CdGaSbS (No. 160) | PBEsol (remark: doubtful: the gap is so narrow that the bands may be crossed or inverted) | calculated band gap 0.1 eV
Hf₄AgCu (No. 123) | HSE06 | calculated band gap 0.0 eV
AgLi₂PS₄ (No. 121), [100]–[001] shear strain: +4.5% | r2SCAN | calculated band gap 2.5 eV
Hf₂WPd (No. 65) | HISS | calculated band gap 0.0 eV
MgCdZnTe₂Se (No. 5) | HISS | calculated band gap 2.5 eV
ZrFeRhGa (No. 216), +1.5% biaxial strain parallel to (001) | MS-PBEl (remark: doubtful: the gap is so narrow that the bands may be crossed or inverted) | calculated band gap 0.1 eV
Ga₃AlNAs₃ (No. 25) | HSE06 | calculated band gap 0.6 eV
Ti3Bi (P63/mmc) | HSE06 | calculated band gap 0.0 eV [observed: Ti3Bi (phase not stated): band gap 0 eV (a metal, no gap)]
InAl₃PSb₃ (No. 160), -1% [112̄0] uniaxial strain | HSE06 | calculated band gap 1.0 eV
Ba2SrO3 (Immm) | HSE06 | calculated band gap 3.6 eV
Hf₃FeAl₄ (No. 123) | HSE06 | calculated band gap 0.0 eV
lead hafnate (No. 8) | GW (G0W0 from r²SCAN) | calculated band gap 3.4 eV [observed: PbHfO3 (perovskite, Pbam): band gap 3.4 eV (optical measurement)]
Cs₂AuBr (No. 225) | vdW-DF-cx | calculated band gap 3.1 eV
Na₂Li₂SnO₄ (No. 12), +3% [100] uniaxial strain | CAM-B3LYP | calculated band gap 6.8 eV
K2LiGaF6 (Fm-3m), on the lattice of K2LiAlF6 | HSE06 | calculated band gap 9.2 eV
Sn₂Pt₂S₄TeSe₃ (No. 8) | HSE06+D3(BJ) | calculated band gap 1.2 eV